| compound | symmetry | system | method | remark | result | observed |
|---|---|---|---|---|---|---|
| rock-salt CdO | - | ε$_{biax}$ = +2.4% in the (001) plane | WC | - | density of states within about 0.2 eV of the Fermi level 0.175 states/eV per atom; mean Fermi velocity 2.365 10⁵ m/s | - |
| Ca$_3$ZnAl$_3$Ge$_2$ | P-62m, no. 189 | - | SOGGA | - | density of states within about 0.2 eV of the Fermi level 0.349 states/eV per atom | - |
| Cd$_2$PtAg | P4/mmm, no. 123 | - | r2SCAN-L | - | density of states within about 0.2 eV of the Fermi level 0.306 states/eV per atom | - |
| 1T-PtSe$_2$ | P-3m1, no. 164 | uniaxial strain ∥ [11-20]: +1% | HSE06+D3(BJ) | doubtful: it relaxed to a cell whose proportions differ from the given one's by over 8% | density of states within about 0.2 eV of the Fermi level 0.180 states/eV per atom; mean Fermi velocity 3.944 10⁵ m/s; energy relative to the unstrained cell 0.940 meV/atom; uniaxial stress, positive in tension 1.556 GPa | - |
| ScSbSe | P4/nmm, no. 129 | - | r2SCAN | - | density of states within about 0.2 eV of the Fermi level 0.423 states/eV per atom; Drude plasma energy (mean over directions) 5.057 eV; Drude plasma energy (in the basal plane) 6.125 eV; Drude plasma energy (along c) 1.298 eV; resistivity times mean free path, ρλ (mean over directions) 15.50 10⁻¹⁶ Ω m²; resistivity times mean free path, ρλ (in the basal plane) 10.66 10⁻¹⁶ Ω m² | - |
| NiPtAs$_2$ | P-3m1, no. 164 | - | PBEsol | - | density of states within about 0.2 eV of the Fermi level 0.543 states/eV per atom; mean Fermi velocity 5.944 10⁵ m/s; shear modulus (Hill average) 38.17 GPa; Young's modulus (Hill average) 105.8 GPa; elastic constant C11 197.8 GPa; elastic constant C12 130.1 GPa | - |
| Cr$_4$N | Cmmm, no. 65 | - | HISS | doubtful: it relaxed to a cell whose proportions differ from the given one's by over 8% | density of states within about 0.2 eV of the Fermi level 0.535 states/eV per atom | - |
| Fe$_2$Co | I4/mmm, no. 139 | P = 12 GPa | r2SCAN+rVV10 | - | density of states within about 0.2 eV of the Fermi level 0.382 states/eV per atom; mean Fermi velocity 5.682 10⁵ m/s; spin polarisation near the Fermi level -29.30 %; largest spin moment on one atom 2.860 μB | - |
| NbCo$_2$B$_2$ | I4/mmm, no. 139 | - | r2SCAN+rVV10 | - | density of states within about 0.2 eV of the Fermi level 0.544 states/eV per atom | - |
| Sn$_2$Se | Cmcm, no. 63 | P = 2 GPa | rVV10 | - | density of states within about 0.2 eV of the Fermi level 0.121 states/eV per atom | - |
| Ti$_2$Mo$_2$Rh | I4/mmm, no. 139 | - | rMS-RPBEl | - | density of states within about 0.2 eV of the Fermi level 0.438 states/eV per atom | - |
| AuCu2SbS4 | I-42m | +2% uniaxial strain along [001] | r2SCAN | - | density of states within about 0.2 eV of the Fermi level 0.101 states/eV per atom; energy relative to the unstrained cell 1.064 meV/atom; uniaxial stress, positive in tension 0.808 GPa | - |
| NiSi | Pmmn, no. 59 | - | LDA | - | density of states within about 0.2 eV of the Fermi level 0.223 states/eV per atom; mean Fermi velocity 4.688 10⁵ m/s | - |
| Zr$_4$InO$_2$Se | P-6m2, no. 187 | - | PBEsol | - | density of states within about 0.2 eV of the Fermi level 0.619 states/eV per atom; shear modulus (Hill average) 55.53 GPa; Young's modulus (Hill average) 146.8 GPa; elastic constant C11 185.7 GPa; elastic constant C12 88.11 GPa; elastic constant C13 122.2 GPa | - |
| Mg$_2$RuCd | Imm2, no. 44 | using the Mg$_2$RuIn cell parameters | SCAN | - | density of states within about 0.2 eV of the Fermi level 0.520 states/eV per atom; mean Fermi velocity 4.683 10⁵ m/s | - |
| B19 WIr | - | (100)-plane biaxial strain: +1.5%, cell clamped out of plane | WC | - | density of states within about 0.2 eV of the Fermi level 0.648 states/eV per atom; mean Fermi velocity 5.525 10⁵ m/s | - |
| RhPtRuAl$_3$ | P4mm, no. 99 | - | PBEsol | - | density of states within about 0.2 eV of the Fermi level 0.240 states/eV per atom; shear modulus (Hill average) 99.75 GPa; Young's modulus (Hill average) 258.9 GPa; elastic constant C11 307.3 GPa; elastic constant C12 188.1 GPa; elastic constant C13 138.0 GPa | - |
| AgIn$_4$Sb | C2/m, no. 12 | - | r2SCAN | - | density of states within about 0.2 eV of the Fermi level 0.433 states/eV per atom | - |
| WFe$_3$Si$_2$ | P4/mmm, no. 123 | +1.5% strain along [100], no Poisson relaxation | HSE12 | - | density of states within about 0.2 eV of the Fermi level 0.242 states/eV per atom; energy relative to the unstrained cell 4.046 meV/atom; uniaxial stress, positive in tension 8.222 GPa | - |
| RhCu | Pm-3m, no. 221 | - | HSE06 | - | density of states within about 0.2 eV of the Fermi level 0.460 states/eV per atom; spin polarisation near the Fermi level -68.01 %; shear modulus (Hill average) 67.31 GPa; Young's modulus (Hill average) 181.0 GPa; elastic constant C11 219.3 GPa; elastic constant C12 181.4 GPa | - |
| face-centered cubic Ir | - | ε$_{biax}$ = +1.6% in the (111) plane | optB86b-vdW | - | density of states within about 0.2 eV of the Fermi level 1.011 states/eV per atom; mean Fermi velocity 7.275 10⁵ m/s; Drude plasma energy (mean over directions) 10.24 eV; Drude plasma energy (in the basal plane) 10.26 eV; Drude plasma energy (along c) 10.21 eV; resistivity times mean free path, ρλ (mean over directions) 3.781 10⁻¹⁶ Ω m² | Ir (Fm-3m): product of resistivity and mean free path 3.8 10⁻¹⁶ Ω m² (film, 295 K, by Fuchs' model, Fuchs-Sondheimer fit of resistivity against thickness) |
| TaIrZn | Imm2 | - | optB86b-vdW | - | density of states within about 0.2 eV of the Fermi level 0.560 states/eV per atom; mean Fermi velocity 4.766 10⁵ m/s | - |
| LiGdPtGe$_2$ | I-4m2, no. 119 | - | HSE06 | - | density of states within about 0.2 eV of the Fermi level 0.280 states/eV per atom; spin polarisation near the Fermi level -11.76 %; largest spin moment on one atom 7.129 μB | - |
| Co$_2$PtPdSi$_2$ | P4mm, no. 99 | uniaxial strain ∥ [110]: +2.25% | PBEsol | - | density of states within about 0.2 eV of the Fermi level 0.776 states/eV per atom; energy relative to the unstrained cell 4.601 meV/atom; uniaxial stress, positive in tension 5.008 GPa | - |